How well do first-principles methods describe LiBaBS3 (P21/c)?

### Volume
| source | value | notes |
|---|---|---|
| r²SCAN+rVV10 | 21.19 Å³/atom | calculated |
| r2SCAN | 21.63 Å³/atom | calculated |
| expt. | 21.44 Å³/atom | diffraction |